With r2SCAN+rVV10, we obtain for NaH2SO4(HSO4) in P1 a density of 2.21 g/cc, an E_hull (compound itself excluded from the hull) of 21 meV/atom and an E_coh of 4.08 eV/atom.
With r2SCAN+rVV10, we obtain for F6Hg2Sr in P-62m a V/N of 13.2 Å^3/atom.
With DFT-HSE06, we obtain for Cs3H3Pd in P4/mmm a calculated lowest direct bandgap of 1.99 eV.
Calculations on BeMgO2 in P3_121 with DFT-r2SCAN yield a modulus of rigidity (G) of 82.4 GPa and a tensile modulus of 213 GPa.
Calculations on HT-GePtTi in Pnma with DFT-r2SCAN yield a V/N of 15.6 Å^3/atom.
Calculations on Ba2NbO6Tm in I4/m with DFT-PBE yield a V/N of 15.1 Å^3/atom.
Calculations on CdCu2Zr(100) surface in Fm-3m with DFT-r2SCAN yield a surface energy γ of 1.91 J/m^2.
Calculations on Cl6MnNiRb2 in P4/mmm (element: Ni) with PBEsol+U+V yield an average Hubbard interaction ⟨U⟩ by the linear-response (LR) method of 6.74 eV, a mean linear-response V (metal–ligand) of 0.36 eV and a PBEsol+U+V d-orbital weight at the VBM of 3 %.
Calculations on orthorhombic zinc silicon nitride in Pna2_1 with DFT-HSE06 yield a formation enthalpy of -0.88 eV/atom.
Calculations on CsF6Hg2K in P6_3/mmc with DFT-r2SCAN yield a formation enthalpy of -2.11 eV/atom.
With r2SCANh, we obtain for NaS7SiY3 in P6_3 a magnetic moment of 0.00 μB/atom.
Calculations on Ni3O4 in Imma with r2SCAN+U+rVV10 yield a highest magnetic moment on any atom of 1.72 μB, a saturation magnetisation μ_0M_s of 0.00 T, a spin polarization ratio at the Fermi energy (absolute value) of 100 % and a min(E_non-FM) − E_FM of -70 meV per magnetic atom.
Experimentally, LiO3 (Imm2) has a volume of 9.78 Å³/atom (diffraction). Calculations on LiO3 (lithium ozonide) in Imm2 (compare: mixture) with DFT-PBEsol yield a PBEsol equilibrium volume of 9.52 Å^3/atom, a PBEsol formation energy of -0.699 eV/atom and a maximum atomic moment m_max at the PBEsol level of 0.18 μB.
Calculations on Cs2Hg6Te7 in P4_2nm with DFT-HSE06 yield a calculated lowest direct bandgap of 0.86 eV.
Calculations on As2P4Sn3Zn3 in Cm with DFT-HSE06 yield a calculated lowest direct bandgap of 0.22 eV.
Calculations on O6TaThY in P1 with DFT-HSE06 yield a formation enthalpy of -3.45 eV/atom.
Calculations on NiPPa in P6_3/mmc with DFT-PBEsol yield a density of 10.88 g/cc and a DOS at the Fermi level of 0.40 per eV per atom.
Calculations on As2Cu2Li in I4/mmm with r2SCAN+rVV10 yield a formation enthalpy of -0.23 eV/atom.
Calculations on Cu3MoO6 in P1 (compare: mixture) with DFT (LDA) yield a V_LDA of 10.43 Å^3/atom, a LDA formation energy of -1.269 eV/atom and a maximum atomic moment m_max within the LDA of 0.16 μB.
With DFT-PBE, we obtain for BaCl6Mn in R-3 a formation enthalpy of -1.51 eV/atom.
Calculations on BaGeMg in P4/nmm with DFT-r2SCAN yield a magnetic moment of 0.00 μB/atom.
With DFT-r2SCAN, we obtain for WMnB in Pnma an E_hull (compound itself excluded from the hull) of 4 meV/atom and a DOS at the Fermi level of 0.30 per eV per atom.
With DFT-r2SCAN, we obtain for CoNb3 in Pm-3n an incompressibility of 189 GPa.
Calculations on H4MgNa2 in Cmce with DFT-r2SCAN yield a formation enthalpy of -0.29 eV/atom.
With DFT-r2SCAN, we obtain for Cs2F6KLa in Fm-3m a formation enthalpy of -3.52 eV/atom.
Experimentally, BeAl2O4 (Pnma) has a formation enthalpy of -549.8 kcal/mol (chrysoberyl). Calculations on BeAl2O4 (beryllium aluminate) in Pnma with DFT-HSE06 yield a formation enthalpy of -3.09 eV/atom.
With r2SCANh, we obtain for Cs2HfS3 in C2/m a magnetic moment of 0.00 μB/atom.
Calculations on AgS2Y in R-3m with DFT-HSE06 yield a calculated band gap E_g of 3.02 eV.
Calculations on HgSe2Tl2 in C2/m with DFT-HSE06 yield a calculated lowest direct bandgap of 1.25 eV.
With r2SCAN+U, we obtain for CrKO6Zr2 in P2/m (remark: the magnetic order is undecided) a highest magnetic moment on any atom of 2.46 μB, a saturation magnetisation μ_0M_s of 0.22 T and a min(E_non-FM) − E_FM of 0.0 meV per magnetic atom.
With DFT-r2SCAN, we obtain for Be2Pt in P4/nmm a modulus of rigidity (G) of 51 GPa and a tensile modulus of 138 GPa.
With r2SCAN+rVV10, we obtain for BrO2P in Pc a V/N of 18.7 Å^3/atom.